First-principles data

1. antifluorite dimagnesium silicide: HSE06@PBE calculated energy band gap 0.6 eV; vs experiment: band gap 0.77 eV (antifluorite, 0 K)
2. AlAsGaN(11-20) surface (R3m, #160), 5.3 Å thick film: PBE electron affinity χ 4.2 eV
3. low cristobalite (silicon dioxide): MACE-MPA-0 (machine-learned potential) mean atomic volume 16 A^3/atom; vs experiment: volume 14.27 Å³/atom (diffraction)
4. ordered Ta0.5Nb0.5P (Imm2, #44): PBE lattice parameter a 3.324 angstrom, b-axis lattice constant 6.679 angstrom, c lattice constant 5.759 angstrom
5. tetragonal hafnium dioxide: PBEsol ε(0) 63; vs experiment: HfO2 (phase not stated): static permittivity 25 (298 K)
6. CdCoIrSi(110) surface (P4mm, #99), 4.0 Å thick film: optB88-vdW DOS within ~0.2 eV of E_F 1.133 states/eV per atom, spin polarisation near the Fermi level -44.07 %, largest local spin magnetic moment μ_spin 1.270 μ_B
7. skutterudite cobalt triantimonide, neutral antimony vacancy defect (Vac_Sb), supercell of 32 atoms, under cobalt-rich conditions: PBE formation energy 2.5 eV
8. dichromium pentafluoride (Cr2F5) (C2/c, #15), neutral chromium vacancy defect (Vac_Cr) (4-fold site), calculated in a cell of 28 atoms: PBEsol+U (remark: doubtful) calculated largest spacing between adjacent energy levels near the Fermi level 1.206 eV